tetragonal Ba2Mn2OSe2F2 (I4/mmm), (100) slab, 8.5 Å slab by AM05 (remark: doubtful: it includes the strain energy of another functional's geometry) -> E_surf 0.71 J m-2
orthorhombic Cd4STe2Se (Pmm2), substitutional silver impurity at the cadmium site (next to 2 Se and 2 Te), Ag doping level: 25% by LDA -> theoretical gap between the highest occupied and lowest unoccupied levels 0.000 eV
rhombohedral CoNiSi4 (R-3m), (11-20) slab, 3.8 Å slab by GGA-PBEsol (remark: doubtful) -> average DOS within approximately ±0.2 eV of the Fermi level 0.514 states/eV per atom
hexagonal RhCo (P-6m2), (11-20) slab, 7.9 Å slab by PET-OMat-S (machine-learned potential) -> E_surf 2.36 J m-2
orthorhombic LaYNi2C4 (Pmm2) by r²SCAN -> average DOS within approximately ±0.4 eV of the Fermi level 0.342 states/eV per atom
rhombohedral TiNbCN (R3m), (11-20) slab, 6.1 Å slab by GGA-PBEsol -> theoretical bandgap 0.00 eV
B2 HfRu by GGA-PBE -> atomic volume 17.0 Å³ per atom; vs measured: volume = 16.90 Å³/atom (diffraction)
cubic RuGe2 (Fm-3m) by GGA-PBEsol -> atomic volume 16.8 Å³ per atom
monoclinic MnPtS4 (P2/m) by LDA (VWN)+U -> net magnetic moment μ 0.51 μ_B/atom
tetragonal IrCoNiSi6 (I4mm) by GGA-PBE (remark: doubtful: it includes the strain energy of another functional's geometry) -> heat of formation -0.40 eV per atom
rock-salt cadmium(II) selenide by GGA-PBE -> theoretical bandgap 0.00 eV; vs measured: CdSe (hexagonal, P63mc): band gap = 1.7 eV
face-centered cubic cobalt metal, substitutional copper impurity, substitution level 1/27 by r²SCAN (remark: doubtful: it includes the strain energy of another functional's geometry) -> substitution energy 0.44 eV
rhombohedral ZnSiP2 (zinc silicon diphosphide) (R3m), substitutional germanium impurity at the phosphorus site (next to 1 Si and 3 Zn), substitution level 1/14 by GGA-PBE -> average DOS within approximately ±0.4 eV of the Fermi level 0.253 states/eV per atom
tetragonal ordered Ge0.5Si0.5O2 (I-4), neutral missing oxygen atom, relative to the pure elements, supercell of 30 atoms by MACE-MPA-0 (machine-learned potential) -> energy of formation 4.39 eV
TiW (Cmmm), (010) surface, 6.8 Å film by GGA-PBE -> theoretical bandgap 0.00 eV
orthorhombic Nb2OC (Imm2) by GGA-PBEsol -> atomic volume 11.0 Å³ per atom